Simulation summary

## La8CuAu2 (No. 12)
r2SCAN results
volume per atom: 31 Å³/atom

## Sr2Rh4GeAs3 (No. 115)
r2SCAN results
volume per atom: 19 Å³/atom

## KHCl2 (I4/mcm)
r²SCAN+rVV10 results
volume per atom: 23 Å³/atom

## HgFeO3 (No. 11)
r²SCAN+U+rVV10 results
volume per atom: 14 Å³/atom

## Tl2MoBr6 (I4/m)
r²SCAN+U+rVV10 results
volume per atom: 30 Å³/atom

## Zr7Ni10 (Cmce)
r2SCAN results
volume per atom: 15 Å³/atom
measured: volume 15.42 Å³/atom (293 K, diffraction)

## V4AlSiC2 (No. 187)
r2SCAN results
volume per atom: 12 Å³/atom

## Cu8Au2Ga (P-1)
r2SCAN results
volume per atom: 13 Å³/atom

## Mg6CoMnO8 (P4/mmm)
r²SCAN+U results
volume per atom: 10 Å³/atom

## SrCaTi2N4 (No. 99)
r2SCAN results
volume per atom: 14 Å³/atom

## Fr8I3Br4 (No. 12)
r²SCAN+rVV10 results
volume per atom: 58 Å³/atom

## CaPbMn2F8 (Cmmm)
r²SCAN+U results
volume per atom: 16 Å³/atom